Computed values

When LiMgAuSn in F-43m is calculated with r2SCAN, the mean atomic volume is 19 Å³/atom. In experiments on it, the volume is 16.89 Å³/atom (diffraction).

We ran r2SCAN on monoclinic Ca₃(CN₂)S₂ in C2/m and found that its mean atomic volume is 19 Å³/atom.